{"formula": "wurtzite ZnTe", "xc": "GGA-PBE", "calculated minimum direct band gap [eV]": 1.409, "lab value": "ZnTe (P63mc): band gap = 2.3 eV (nanostructure, micro-photoluminescence of single nanowires at room temperature)"}
{"formula": "Co₃Fe", "sg": "#65", "case": "+2.4% biaxial strain in the (001) plane", "xc": "MACE-MPA-0 (machine-learned potential)", "strain energy [meV per atom]": 11.50, "mean in-plane stress σ_∥ (positive = tensile) [GPa]": 6.681}
{"formula": "CaZn2P2", "sg": "P-3m1", "xc": "PBEsol+D3(BJ)", "cell volume per atom [Å³/atom]": 17.8, "lab value": "volume = 19.31 Å³/atom (diffraction)"}
{"formula": "MnTi₂Ca₂O₈", "sg": "#12", "case": "+2% biaxial strain in the (001) plane", "xc": "PET-OMat-S (machine-learned potential)", "cell volume per atom [Å³/atom]": 12.6}
{"formula": "ZnCaCd₂Mg₂Se₆", "sg": "#8", "xc": "GGA-PBEsol", "cell volume per atom [Å³/atom]": 27.4}
{"formula": "Ni₃Pd₂PtSi₃", "sg": "#6", "case": "+2% biaxial strain in the (001) plane", "xc": "GGA-PBE", "lattice parameter a [angstrom]": 6.412, "b-axis lattice constant [angstrom]": 3.467, "unit-cell parameter c [angstrom]": 6.234, "volumetric mass density [g/cc]": 9.230, "average nearest-neighbour interatomic distance [angstrom]": 2.360, "shortest Pd–X distance (X in the first shell) [angstrom]": 2.309}
{"formula": "BiZnLiS₄", "sg": "#82", "case": "at 0.5 GPa", "xc": "MACE-MPA-0+D3(BJ) (machine-learned potential)", "remark": "doubtful: it relaxed to a cell whose proportions differ from the given one's by over 8%", "cell volume per atom [Å³/atom]": 21.6}
{"formula": "Pt₂TiHfS₈", "sg": "#12", "case": "on the lattice of HfTiSn2S8", "xc": "GGA-PBE", "calculated bandgap energy [eV]": 0.38}
{"formula": "Au", "sg": "Fm-3m", "case": "-0.8% uniaxial strain along [001]", "xc": "GGA-PBE", "cell volume per atom [Å³/atom]": 18.2, "lab value": "unstrained Au (Fm-3m): volume = 16.88 Å³/atom (293 K, diffraction)"}
{"formula": "Fe₂CuSr₃O₆", "sg": "#123", "xc": "PET-OMat-S (machine-learned potential)", "cell volume per atom [Å³/atom]": 14.1}
{"formula": "W4S7Te", "sg": "Cm", "xc": "GLLB-SC", "CBM effective mass [m₀]": 0.55}
{"formula": "PbCsClI₂", "sg": "#47", "xc": "GGA-PBE", "cell volume per atom [Å³/atom]": 45.7}
{"formula": "Ta2O5", "sg": "Cmmm", "case": "-1.5% uniaxial strain along [100]", "xc": "GGA-PBE", "remark": "without LO-TO splitting", "highest Γ-point phonon frequency [cm⁻¹]": 838}
{"formula": "AlBN₂", "sg": "#115", "case": "-1.2% biaxial strain in the (001) plane", "xc": "LDA", "cell volume per atom [Å³/atom]": 7.8}
{"formula": "ZnMgO₂", "sg": "#156", "case": "-1% biaxial strain in the (10-10) plane", "xc": "GGA-PBEsol", "cell volume per atom [Å³/atom]": 9.4}
{"formula": "MoW₂Si₆", "sg": "#21", "case": "-0.8% biaxial strain in the (100) plane", "xc": "r²SCAN", "calculated bandgap energy [eV]": 0.00}
{"formula": "Mn₂SrO₃", "sg": "#65", "xc": "GGA-PBEsol", "cell volume per atom [Å³/atom]": 13.0}
{"formula": "HgCd₃S₄", "sg": "#156", "case": "+2% uniaxial strain along [11-20], other dimensions held", "xc": "GGA-PBEsol", "hole effective mass m_h* harmonically averaged over directions [m₀]": 0.199, "strain energy [meV per atom]": 2.238, "uniaxial stress σ (positive in tension) [GPa]": 1.670}
{"formula": "W4S5Se3", "sg": "Pm", "case": "Pm order with 35% unlike pairs", "xc": "LDA", "remark": "doubtful: it includes the strain energy of another functional's geometry", "formation energy per atom [eV per atom]": -0.87}
{"formula": "ZrHfO₄", "sg": "#115", "case": "+1.5% biaxial strain in the (001) plane", "xc": "GGA-PBEsol", "ε_zz (z normal to the (001) plane) [%]": -0.573}
{"formula": "Ni₂PtCo₉", "sg": "#123", "xc": "PET-OMat-S (machine-learned potential)", "lowest Γ-point phonon frequency excluding acoustic modes (imaginary reported as negative) [cm⁻¹]": 94.68}
{"formula": "antifluorite Mg2Ge", "sg": "Fm-3m", "case": "at 3 GPa", "xc": "HSE", "calculated minimum direct band gap [eV]": 2.139, "lab value": "Mg2Ge (Fm-3m) at ambient pressure: smallest direct gap = 1.64 eV"}
{"formula": "ZnCdO₂", "sg": "#156", "case": "-0.75% biaxial strain in the (0001) plane", "xc": "HSE", "calculated bandgap energy [eV]": 1.45}
{"formula": "half-Heusler BiPtY", "xc": "PET-MAD-S 1.6+D3(BJ) (machine-learned potential)", "lowest Γ-point phonon frequency excluding acoustic modes (imaginary reported as negative) [cm⁻¹]": 114.9}